With MACE-MPA-0 (machine-learned potential), we obtain for Ni4LaCaGe4 (P4/mmm) a shear modulus (Hill average) of 41.31 GPa, a Young's modulus (Hill average) of 107.3 GPa, an elastic constant C11 of 155.6 GPa, an elastic constant C12 of 32.88 GPa, an elastic constant C13 of 72.41 GPa and an elastic constant C33 of 133.7 GPa.
With r²SCAN+D3(BJ), we obtain for NaAs3O4I2 (Amm2) (at a pressure of 8 GPa) a mean electron effective mass of 0.36 m_e.
Calculations on Fe4ZrSrGe4 (C2/m) (non-spin-polarized) with SCAN yield a density of states within about 0.2 eV of the Fermi level of 1.130 states/eV per atom.
Calculations on ordered W0.5Mo0.5N (P-6m2) (lattice parameters set to NbMoN2 values) with r²SCAN yield a mean distance to the nearest neighbour of 2.186 Å and a mean distance from the W site to its 6 nearest neighbours of 2.167 Å.
Calculations on MoWNbS6 (P3m1) (uniaxial strain ε = +3% along [11-20]) with MS-B86bl yield a density of states within about 0.2 eV of the Fermi level of 0.291 states/eV per atom.
Calculations on Fe2TiSr3O9 (P4/mmm) (uniaxial strain ε = -0.8% along [110]) with HSE06 yield a largest spin moment on one atom of 3.684 μB.
With HSE06, we obtain for Fe2La2O3S2 (I4/mmm) a largest spin moment on one atom of 3.599 μB. Experimentally, it has an ordered moment of 3.3 μB (anti-Sr2MnO2Mn2Sb2 type, tetragonal, for Fe, 1.8 K, neutron powder diffraction).
Calculations on Ti2Au2C (R-3m) with LDA yield a formation energy of -0.62 eV/atom.
Calculations on Ag2SiSe3 (Cc) with HSE06 yield a volume of 24.5 Å³/atom.
With LDA, we obtain for Ti2Ta2Se7Te (Pm) a density of states within about 0.4 eV of the Fermi level of 0.471 states/eV per atom.
With PET-OMAD-S (machine-learned potential), we obtain for Ge2SnSSe2 (C2) (C2 ordered phase, 56% dissimilar pairs) a formation energy of -0.31 eV/atom.
Calculations on C5FeO5 (C2/c) with rVV10 yield a formation energy of -0.83 eV/atom.
Calculations on BaCdAsF (P4/nmm) (+0.75% uniaxial strain along [001]) with evGW0@PBEsol yield a computed smallest direct gap of 1.668 eV.
Calculations on In3Al4As4Sb3 (R3m) with HSE06 yield a computed band gap of 0.37 eV.
Calculations on CoNbHfSi2 (C2/m) (under biaxial strain of -1.5% in the (010) plane) with HSE06 yield a computed band gap of 0.00 eV.
With PET-MAD-S 1.6 (machine-learned potential), we obtain for PtTa8 (I4/mmm) a bulk modulus of 154 GPa.
Calculations on Cd5S2Se2Te (P1) with HSEsol yield a hole mass (harmonic mean over directions) of 0.312 m_e.
With SOGGA11, we obtain for InRhCe (P-62m) a volume of 21.9 Å³/atom.
With LDA, we obtain for rutile (TiO2) an energy relative to the P63/mmc structure of -227.7 meV/atom.
With r²SCAN-L, we obtain for ZnPt4O8 (R-3m) (lattice parameters set to Ni4ZnO8 values) a density of states within about 0.4 eV of the Fermi level of 0.502 states/eV per atom.
Calculations on Hg2Zn3S4Te (Imm2) (under biaxial strain of +1.6% in the (001) plane) with Stillinger-Weber (force field) yield a volume of 23.7 Å³/atom.
Calculations on Ga8RuU2 (P4/mmm) (uniaxial strain ε = +2.4% along [001]) with mBEEF (remark: not the ground state) yield a density of states within about 0.4 eV of the Fermi level of 0.789 states/eV per atom, a spin polarisation near the Fermi level of 36.47 % and a largest spin moment on one atom of 2.107 μB.
Calculations on TiPt2Se3Te3 (P31m) (+2.4% biaxial strain in the (0001) plane, other dimensions held) with r²SCAN+D3(BJ) yield a computed smallest direct gap of 0.236 eV.
Calculations on Co4Zr3Ge4 (Immm) with PBEsol yield a density of states within about 0.4 eV of the Fermi level of 0.744 states/eV per atom.
With PBEsol, we obtain for RhLaSiP (P4/nmm) a bulk modulus of 110 GPa.
With PBEsol, we obtain for GaNiCo2 (P4/mmm) a net magnetic moment of 0.74 μB/atom.
With DSH, we obtain for Ca2SeF2 (P-3m1) a computed smallest direct gap of 5.074 eV.
With r²SCAN, we obtain for GaMn3 (Pmm2) an energy relative to the P63/mmc structure of 71.90 meV/atom, a Poisson's ratio (Hill average) of 0.220, a longitudinal speed of sound in a polycrystal of 4.789 km/s, a transverse speed of sound in a polycrystal of 2.870 km/s and an elastic Debye temperature of 385.7 K.
With PET-MAD-S 1.6 (machine-learned potential), we obtain for Sr2Zn3Ge5 (P-4m2) (remark: without LO-TO splitting) a highest zone-center phonon frequency of 213 cm-1.
With HSE06, we obtain for V7Mo (P4/mmm) a computed band gap of 0.00 eV.
With r²SCAN+D4, we obtain for C2H5F6N2Bi (P21/c) a lowest optical phonon at the zone centre (negative if imaginary) of 29.16 cm⁻¹, a mean electronic relative permittivity of 2.288 and a long-wavelength refractive index (mean over directions) of 1.513.
Calculations on K2CdGeSe3S (Cmm2) with PET-OMat-S (machine-learned potential) yield a bulk modulus of 20 GPa.